PET-OMat-S (machine-learned potential) run on Zr3GeO8 (I-42m), -1.6% isotropic strain within the (001) plane finished: mean atomic volume = 11.0 Å^3/atom [measured: unstrained Zr3GeO8 (I-42m): volume = 10.91 Å³/atom (diffraction)]
MACE-MPA-0+D3(BJ) (machine-learned potential) run on MgGe3O7 (C2) finished: mean atomic volume = 11.3 Å^3/atom
MACE-MPA-0 (machine-learned potential) run on PbGe (F-43m) finished: mean atomic volume = 32.1 Å^3/atom
rSCAN run on Pb2SnSe3 (I4/mmm), under an applied pressure of 4 GPa finished: mean atomic volume = 26.7 Å^3/atom
PBEsol run on Co5Cu (P-62m), +2.4% axial strain in the [1-100] direction finished: mean atomic volume = 10.6 Å^3/atom
rigid-ion Morse (force field) run on MgZnO2 (P3m1), -1.6% uniaxial strain along [0001] finished: mean atomic volume = 11.8 Å^3/atom
PBEsol run on NbZrTi2Si4 (Pmmm) finished: mean atomic volume = 15.3 Å^3/atom
PBEsol run on rock-salt HfC (Fm-3m) finished: mean atomic volume = 12.3 Å^3/atom